In experiments on BeO (P63mc), the formation enthalpy is -608.6 kJ/mol (298 K).
Q: What does HSE06 give for BeO in P42/mnm?
A: The energy of formation is -2.9 eV per atom.

Q: What does r²SCAN give for hexagonal ZrMnSn in P-62m?
A: The largest atomic moment is 3.77 μB, the magnetisation is 0.56 T, the size of the spin polarisation at Fermi level is 7 % and the lead of parallel spins over the best other order is 56 meV per magnetic atom.

Task: estimate the r²SCAN+rVV10 result for tetragonal Cs3Rb2OBr3 in P4/mmm.
Answer: density 3.76 g/cm³ and cohesive energy 2.98 eV/atom

Task: estimate the r²SCAN+rVV10 result for trigonal LiAlGeN2 in P-3m1.
Answer: volume 12 Å³ per atom

Q: What does r²SCAN give for monoclinic GdHfTeI5 in P2/m?
A: The energy of formation is -1.3 eV per atom.

Q: What does r²SCAN give for tetragonal ThZnAs2 in I4/mcm?
A: The density is 8.63 g/cm³, the cohesive energy is 4.18 eV/atom and the states at Fermi level is 0.189 per eV per atom.

Q: What does r²SCAN give for NaCuF4 in P-3?
A: The energy of formation is -2.1 eV per atom.

Task: estimate the r²SCAN+U result for tetragonal MnFeVO4 in P4_122.
Answer: net moment 0.3 μB per atom

Task: estimate the r²SCAN+rVV10 result for KTe4 in R-3.
Answer: net moment 0.0 μB per atom

Experimentally, NbOCl2 (C2) has a formation enthalpy of -185.1 kcal/mol, or -2.007 eV/atom (298 K).
Q: What does r²SCAN+rVV10 give for monoclinic NbOCl2 (niobium oxide dichloride) in P2_1/c?
A: The energy of formation is -2.1 eV per atom.

Q: What does r²SCAN give for cubic CsRhBr3 in Pm-3m (without spin polarization)?
A: The shear modulus is 25 GPa and the Young's modulus is 63 GPa.

Task: estimate the r²SCAN result for the (110) surface of Sc2NiRh in Fm-3m (no spin).
Answer: surface energy 1.5 J/m²

Task: estimate the r²SCAN result for TlGd4O4Br in P42/mmc.
Answer: density 8.14 g/cm³, energy above competing phases 65 meV/atom, cohesive energy 5.94 eV/atom and states at Fermi level 0.21 per eV per atom

Task: estimate the r²SCAN+D4 result for triclinic PtXeF6 in P-1.
Answer: computed least direct gap 2.33 eV

Task: estimate the r²SCAN result for NiGeSe in P213.
Answer: volume 16 Å³ per atom

Q: What does HSE06 give for rhombohedral Tl4Ba3O5 in R3m?
A: The computed least direct gap is 2.58 eV.

Experiment gives Bi2Ge3Te6 (R-3m) a band gap of 0.24 eV (0 K).
Q: What does HSE06 give for Bi2Ge3Te6 in Cm?
A: The computed band gap is 0.7 eV.

Q: What does r²SCAN give for Hf2ZrB6 in P6/mmm?
A: The density is 9.45 g/cm³, the energy above competing phases is 0 meV/atom, the cohesive energy is 7.24 eV/atom and the states at Fermi level is 0.09 per eV per atom.

Experiment gives AgInTe2 (I-42d) a formation enthalpy of -0.298 eV per atom (at 298 K, by electromotive force measurements).
Task: estimate the r²SCAN result for chalcopyrite silver indium telluride.
Answer: energy of formation -0.4 eV per atom

Task: estimate the r²SCAN+U result for triclinic Ca2FeWO6 in P-1.
Answer: density 5.86 g/cm³ and energy above competing phases 56 meV/atom

Q: What does r²SCAN give for Ti5Se4 in I4/m?
A: The energy of formation is -1.2 eV per atom.

Task: estimate the r²SCAN result for EuMg2FeH8 in P-3m1.
Answer: volume 9 Å³ per atom

Q: What does r²SCAN+rVV10 give for K2CaFeO4 in I-4?
A: The energy of formation is -2.0 eV per atom.

Task: estimate the r²SCAN result for monoclinic Lu4N2S3 in C2/m.
Answer: volume 20 Å³ per atom